First-principles data

At the DFT-LDA level, Ga2B5N6P (R3m, rhombohedral) shows a volume of 8.1 Å³/atom.

At the r2SCAN meta-GGA level, rutile GeO2 (P42/mnm) (+3% shear strain between [001] and [100]) (remark: without LO-TO splitting) shows a top optical phonon of 854 cm-1. As measured, unstrained GeO2 (rutile-type, P42/mnm) has a highest zone-centre phonon of 873 cm⁻¹ (300 K, micro-Raman spectroscopy).

At the DFT (PBEsol) level, BaInAlTe4 (P4/nbm) shows a theoretical band gap of 0.82 eV.

According to PET-MAD-S 1.6 (machine-learned potential), Zr4C2AsSe (P-6m2) has an elastic constant C44 of 121.6 GPa, a Poisson's ratio (Hill average) of 0.216, a longitudinal speed of sound in a polycrystal of 6.435 km/s, a transverse speed of sound in a polycrystal of 3.872 km/s and an elastic Debye temperature of 501.3 K.

According to DFT-LDA, Sr2SnI6 (C2/m, monoclinic) (+1.5% (001) biaxial strain) (remark: without LO-TO splitting) has a top optical phonon of 150 cm-1.

At the TPSS level, Sc2SiTe (R-3m) shows a density of states within about 0.2 eV of the Fermi level of 0.195 states/eV per atom and a mean Fermi velocity of 5.628 10⁵ m/s.

According to vdW-DF-cx, K2CuIrH6 (P-3m1, trigonal) ((0001) in-plane biaxial strain of +1%, no out-of-plane cell relaxation) has a lowest optical phonon at the zone centre (negative if imaginary) of -35.32 cm⁻¹.

At the DFT (PBEsol) level, MgZnSSe (R3m, rhombohedral) (-1.5% (10-10) biaxial strain) shows a lowest optical phonon at the zone centre (negative if imaginary) of 35.91 cm⁻¹, a mean electronic relative permittivity of 5.574 and a long-wavelength refractive index (mean over directions) of 2.361.